DFT results

* SnGe3Se2Te2 in Pm, neutral Ge vacancy (site 1 of 3), 32-atom cell, from the pure elements: DFT (r2SCAN) formation energy 0.38 eV
* RuMnAs in P6̄2m: DFT (LDA) (remark: doubtful: it includes the strain energy of another functional's geometry) formation energy 0.01 eV per atom
* GaIrLi₂(110) surface in F4̄3m, 8.4 Å slab: DFT-PBEsol calculated band gap 0.00 eV
* Ni₄SiGe₃ in P2₁/m: DFT (r2SCAN) volume 12.9 Å³ per atom
* Si2SnGe in P-4m2: DFT (r2SCAN) bulk modulus 73 GPa
* Ag(111) surface, 7.2 Å slab: DFT (LDA) work function 4.98 eV; vs measured: work function 4.6 eV (fcc, (111) face, 300 K, UPS secondary electron cutoff)
* Hg₂SeTe(110) surface in Pmc2₁, 3.9 Å slab: DFT-PBEsol ionization energy 5.16 eV
* W, (110) surface slab, thickness ≈ 11 Å, Ta substituted for the outermost W: DFT-PBE work function 4.85 eV
* CdInAlO4 in R3m, (11-20) surface, 8.4 Å film: DFT-PBE calculated band gap 1.11 eV
* AlGa₃ZnMgO₈ in R3m: DFT-PBEsol calculated band gap 3.13 eV
* CoRh(112̄0) surface in R3̄m, 9.1 Å slab: DFT-PBEsol density of states within about 0.2 eV of the Fermi level 1.507 states/eV per atom, spin polarisation near the Fermi level -23.59 %, largest spin moment on one atom 1.930 μB
* In₃AsSb₂ in P3m1, Se at the As position (SeAs), sublattice concentration 1/4: PBEsol+D3(BJ) density of states within about 0.4 eV of the Fermi level 0.119 states/eV per atom
* BiYNa(100) surface in I4/mmm, 7.2 Å slab: DFT-PBEsol density of states within about 0.2 eV of the Fermi level 0.896 states/eV per atom
* ZrSeS₂ in Pm, isolated sheet, 1-layer-thick film: r²SCAN+D3(BJ) (remark: doubtful) ionization energy 5.98 eV
* MgHg3ZnTe5 in Imm2, neutral Zn-on-Hg antisite (site 3 of 3), 30-atom cell: DFT-PBEsol mean outward shift of the defect site's first shell of neighbours -0.160 Å, largest shift of a host atom 0.176 Å
* GeSi2O6 in C2, neutral O vacancy (site 2 of 3), 36-atom cell: DFT (r2SCAN) calculated widest gap near the Fermi level 5.422 eV, calculated gap between filled and empty levels 5.422 eV